Simulation summary

1. tetragonal Ga2CuRh2MnTi2 (space group P-4m2): PET-OMat-S (machine-learned potential) (remark: without LO-TO splitting) highest optical phonon frequency at Γ 285 1/cm
2. monoclinic C28H32ZnO9 (space group C2), in the unit cell of C28H32CdO9: DD-r2SCANH calculated band gap Eg 5.37 eV
3. tetragonal TiW3Zr2C6 (space group P4mm): BLYP DOS near EF (about ±0.4 eV) 0.398 states/eV per atom
4. trigonal Al3Ni2Ru4Ti3 (space group P-3m1), P-3m1 ordering, 67% unlike pairs: PET-OMat-S (machine-learned potential) B0 194 GPa
5. orthorhombic AlRu6Ti5 (space group Immm): vdW-DF3-opt2 mean atomic volume 14.2 Å3/atom
6. rhombohedral CuRbF6 (space group R-3), in the unit cell of CsCuF6: PBEsol c44 3.87 GPa, isotropic Poisson ratio (VRH) 0.331, polycrystalline longitudinal sound velocity 1.759 km/s, transverse sound velocity vt of the polycrystalline aggregate 0.885 km/s, θD from the mean sound velocity 115.8 K
7. trigonal ZrSrSeO6 (space group P312): PBEsol formation energy -2.17 eV per atom
8. orthorhombic Co2Pt3Mo3 (space group Pmm2): MACE-MPA-0 (machine-learned potential) softest optical mode frequency at q = 0 (negative if unstable) 52.52 1/cm
9. Ga5N2P3 (space group R3m): PET-OMat-S (machine-learned potential) softest optical mode frequency at q = 0 (negative if unstable) 57.98 1/cm
10. triclinic C8H16N2O8S2 (space group P-1), under an applied pressure of 4.5 GPa: rVV10 (remark: doubtful) directionally averaged hole effective mass (harmonic mean) 6.012 m_0
11. Ti6IrBi (space group Pm-3), at 6 GPa: vdW-DF-C09 DOS near EF (about ±0.2 eV) 1.099 states/eV per atom
12. trigonal Sc6C (space group P-31m): r2SCAN DOS near EF (about ±0.2 eV) 1.583 states/eV per atom
13. orthorhombic Ga2ZnCu (space group Cmcm): LDA (remark: doubtful: it includes the strain energy of another functional's geometry) formation energy 0.00 eV per atom
14. Mg4Sn2STe5 (space group P3m1): HSE06 mean atomic volume 26.8 Å3/atom
15. tetragonal ZnY2Sb4 (space group P-4m2): PET-MAD-S 1.6 (machine-learned potential) mean atomic volume 26.4 Å3/atom
16. trigonal FeBaSeO6 (space group P312), in the unit cell of BaFeTeO6: PBEsol net spin moment 0.22 μ_B/atom
17. Cd2Zn2STe3 (space group R3m): r2SCAN directionally averaged hole effective mass (harmonic mean) 0.229 m_0
18. hexagonal GdH3 (space group P6_3/mmc), +1% (0001) biaxial strain: PBEsol+SOC net spin moment 1.74 μ_B/atom
19. C10H4F2O2S (space group Pnma), at 6 GPa: PET-OMAD-S+D3(BJ) (machine-learned potential) mean atomic volume 8.7 Å3/atom; vs measured: C10H4F2O2S (Pnma) at ambient pressure: volume 11.22 Å³/atom (120 K, diffraction)
20. orthorhombic Mn4NbHf3 (space group Pmmm): PBEsol mean atomic volume 14.8 Å3/atom
21. monoclinic Ga4InP2N2Sb (space group Cm), under an applied pressure of 7.5 GPa: r2SCAN mean atomic volume 17.4 Å3/atom
22. rhombohedral CdPb4S4Se (space group R3m): MACE-MPA-0 (machine-learned potential) GH 19.35 GPa, Young's modulus E in the Hill approximation 51.16 GPa, c11 71.84 GPa, c12 38.06 GPa, c13 36.49 GPa, c33 65.50 GPa
23. triclinic Ni2UP2O10 (space group P-1): PET-OMat-S (machine-learned potential) GH 48.75 GPa, Young's modulus E in the Hill approximation 124.9 GPa, isotropic Poisson ratio (VRH) 0.281, polycrystalline longitudinal sound velocity 5.674 km/s, transverse sound velocity vt of the polycrystalline aggregate 3.130 km/s, θD from the mean sound velocity 443.4 K
24. tetragonal Ta2B (space group I4/mcm): LDA (remark: doubtful: it includes the strain energy of another functional's geometry) formation energy -0.53 eV per atom
25. rhombohedral FeRe3Hf2 (space group R-3m), in the unit cell of Hf2Mn3Fe: PBEsol net spin moment 0.12 μ_B/atom
26. rhombohedral Hg3Cd2Te5 (space group R3m): BEEF-vdW mean atomic volume 37.9 Å3/atom
27. monoclinic Co2CrV5Mo4 (space group C2/m): LDA (remark: doubtful: it includes the strain energy of another functional's geometry) formation energy 0.00 eV per atom
28. cubic RhBaSi (space group P2_13), -1% (110) biaxial strain: PBEsol mean atomic volume 23.5 Å3/atom
29. orthorhombic InNi4 (space group Imma): PBEsol+SOC DOS near EF (about ±0.2 eV) 1.121 states/eV per atom, largest atomic spin magnetic moment 0.288 μ_B, largest absolute orbital contribution to an atom's magnetic moment 0.021 μ_B
30. La2PdCu (space group P4/mmm): r2SCAN mean atomic volume 24.5 Å3/atom
31. tetragonal Ni2PdPtFe6 (space group P4mm): PBEsol c13 171.3 GPa, c33 266.0 GPa, c44 108.2 GPa, largest atomic spin magnetic moment 2.850 μ_B, isotropic Poisson ratio (VRH) 0.319, polycrystalline longitudinal sound velocity 5.503 km/s
32. Al4As3Sb (space group R3m), +1% uniaxial strain along [0001]: r2SCAN directionally averaged hole effective mass (harmonic mean) 0.275 m_0, strain energy per atom 0.973 meV per atom, axial stress under uniaxial loading (tensile positive) 1.281 GPa